DFT results

formula, symmetry, case, theory, remark, result, experiment
Nb2Se, P4/nmm, -, optB86b-vdW, -, electronic DOS in a window of about ±0.4 eV centered on the Fermi energy 0.603 states/eV per atom, -
AlAs, -, at 4.5 GPa, GFN1-xTB (tight binding), -, atomic volume 20.5 Å3/atom, AlAs (F-43m) at ambient pressure: volume = 22.67 Å³/atom (diffraction)
WSi5C6, P3m1, -, PET-MAD-S 1.6 (machine-learned potential), -, C44 121.4 GPa; isotropic Poisson ratio (VRH) 0.221; longitudinal sound speed in the polycrystalline material 9.000 km s⁻¹; polycrystalline transverse sound velocity 5.386 km s⁻¹; θ_D from the mean sound velocity 805.0 K, -
Sn2MgO3, Pmm2, -, r2SCAN meta-GGA, -, crystallographic density D_x 4.535 g cm⁻³; mean nearest-neighbor separation 2.019 Å; a 3.254 Å; cell parameter along the b axis 13.97 Å; c lattice constant 4.988 Å; average distance from the Sn site to its 4 nearest neighbors 2.463 Å, -
C11b AlCr2, I4/mmm, +0.8% equibiaxial strain in (110), GGA-PBEsol, without LO-TO splitting, highest phonon wavenumber at q = 0 (without LO–TO splitting) 393 1/cm, -
Zn2Mg2CdSTe4, Cm, -, GGA-PBEsol, -, effective mass of electrons 0.13 mₑ, -
Ga2S3, Imm2, -, r2SCAN meta-GGA, doubtful: two programs disagree under PBEsol, average lattice thermal conductivity at 300 K 13.63 W/(m K); average κ_L at 300 K (isotopically pure) 13.90 W/(m K), -
As2O2Se, I4/mmm, -, SevenNet-0 (machine-learned potential), -, compression modulus 90 GPa, -
Ca2AlNO2, Cmc21, -, r2SCAN meta-GGA, -, formation energy -2.49 eV atom⁻¹, -
Au2Mg2Sr2SiGe3, C2, -, r2SCAN meta-GGA, -, average distance between Si and its 5 nearest neighbours 2.582 Å; average distance between Ge and its 5 nearest neighbours 2.664 Å, -
TiAl2MgO6, R3, -2.4% [0001] uniaxial strain, r2SCAN meta-GGA, -, elastic strain energy 5.457 meV/atom; longitudinal stress in uniaxial tension (+) or compression (−) -7.819 GPa, -
HfSb2, P4/nmm, +4.5% [110]/[001] shear strain, PET-OMAD-S (machine-learned potential), -, elastic strain energy 6.604 meV/atom; shear stress component 1.964 GPa, -